Calculated properties

| Compound | Symmetry | Case | Theory | Remark | Atomic volume [Å3/atom] | lab value |
|---|---|---|---|---|---|---|
| ordered Ga$_{0.5}$Al$_{0.5}$P$_{0.5}$As$_{0.5}$ | R3m, #160 | (11$\bar{2}$0) biaxial strain, ε = +0.5% | LDA | - | 21.2 | - |
| CuPt-ordered In$_{0.5}$Al$_{0.5}$P | R3m, #160 | +1.5% [11$\bar{2}$0] uniaxial strain | GFN1-xTB (tight binding) | - | 23.9 | - |
| B1 thallium monochloride | - | - | SCAN | - | 32.7 | TlCl (Pm-3m): volume = 29.68 Å³/atom (diffraction) |
| NaInS2 | I-42d | - | PBEsol | - | 26.1 | NaInS2 (R-3m): volume = 20.76 Å³/atom (diffraction) |
| TiO2-II | Pbcn | - | MACE-MPA-0 (machine-learned potential) | - | 10.6 | TiO2 (P42/mnm): volume = 10.41 Å³/atom (diffraction) |
| ordered ZrGe$_{0.5}$Si$_{0.5}$O$_{4}$ | Cmm2, #35 | - | PBE | - | 10.9 | - |
| Ir$_{3}$Te$_{5}$Se | Cm, #8 | (010) biaxial strain, ε = -0.8% | LAK | - | 24.3 | - |
| zirconium niobium carbide (Zr$_{3}$NbC$_{4}$) | Pm$\bar{3}$m, #221 | - | r²SCAN | - | 12.6 | - |
| bismuth antimonide (Bi$_{3}$Sb$_{5}$) | R3m, #160 | - | PBE+D3(BJ) | - | 32.3 | - |
| SnGa2O4 | Ama2 | - | GFN1-xTB (tight binding) | doubtful: it relaxed to a cell whose proportions differ from the given one's by over 8% | 13.1 | - |
| natrite (disodium carbonate) | - | - | PBE | - | 12.0 | volume = 11.39 Å³/atom (110 K, diffraction) |
| SnPbSSe | Pmm2, #25 | - | r²SCAN | - | 27.8 | - |
| ordered InSe$_{0.5}$S$_{0.5}$ | R3m, #160 | - | PBE+D3(BJ) | - | 27.4 | - |
| WC-type NbN | P-6m2 | - | r²SCAN | - | 10.9 | volume = 10.44 Å³/atom (diffraction) |
| ordered PbSe$_{0.25}$S$_{0.25}$Te$_{0.5}$ | P4/mmm, #123 | - | PBEsol | - | 30.2 | - |
| In$_{3}$P$_{2}$Sb | P3m1, #156 | - | r²SCAN | - | 28.7 | - |
| CsCl-type LiAu | - | - | PBE | - | 15.2 | - |
| titanium molybdenum nitride (Ti$_{2}$MoN$_{3}$) | P$\bar{3}$m1, #164 | external pressure of 4.5 GPa | SevenNet-0 (machine-learned potential) | - | 9.6 | - |
| Mn$_{2}$AgZn intermetallic | P4/mmm, #123 | - | PBEsol | - | 14.1 | - |
| perovskite potassium metatantalate | - | - | LDA | - | 12.4 | volume = 12.69 Å³/atom (298 K, diffraction) |
| WMoO6 | P4/nmm | -1% biaxial strain in the (001) plane | r²SCAN | - | 14.0 | - |
| orthorhombic platinum monosilicide | Pnma, #62 | - | PBEsol | - | 14.9 | volume = 14.95 Å³/atom (diffraction) |
| CaZrO2I2 | P4mm | at 1 GPa | LDA | - | 20.7 | - |
| Al (aluminium) | - | external pressure of 4.5 GPa | r²SCAN | - | 15.2 | Al (Fm-3m) at ambient pressure: volume = 16.41 Å³/atom (diffraction) |